DFT results

Calculations on LaRuPH (P4/nmm, tetragonal) with r²SCAN yield a volume of 16.4 Å3/atom. Calculations on Co$_2$Sc$_3$F$_{15}$ (P2/m, monoclinic) with r2SCAN+U yield a volume of 15.9 Å3/atom. With HSE, we obtain for LiMgBN2 (I-4m2) a volume of 12.6 Å3/atom. Calculations on Be$_2$ScAlO$_5$ (Cc, monoclinic) with GGA-PBE yield a volume of 9.2 Å3/atom. With r²SCAN, we obtain for K$_2$Ca$_2$Ir$_2$O$_9$ (C2, monoclinic) a volume of 13.2 Å3/atom. With r²SCAN, we obtain for MnBi$_4$ (Cmmm, orthorhombic) a volume of 31.2 Å3/atom. Calculations on Zr$_6$CdPb (P$\bar{6}$m2, hexagonal) with r²SCAN yield a volume of 22.6 Å3/atom. Calculations on V$_5$MoSi$_2$ (P4$_2$/nnm, tetragonal) with GGA-PBE yield a volume of 13.3 Å3/atom. With r2SCAN+U, we obtain for CrSi$_2$O$_5$ (C2/m, monoclinic) a volume of 15.0 Å3/atom. With GGA-PBE, we obtain for Li2ZrS3 (P21/m) a volume of 18.2 Å3/atom. Calculations on lithium aluminum disulfide (P$\bar{4}$m2, tetragonal) with r2SCANh yield a volume of 19.4 Å3/atom. Calculations on Tl$_2$SrO$_4$ (Fd$\bar{3}$m, cubic) with r²SCAN yield a volume of 16.6 Å3/atom. Experiment gives Tl2SrO4 (Pnma) a volume of 14.30 Å³/atom (diffraction).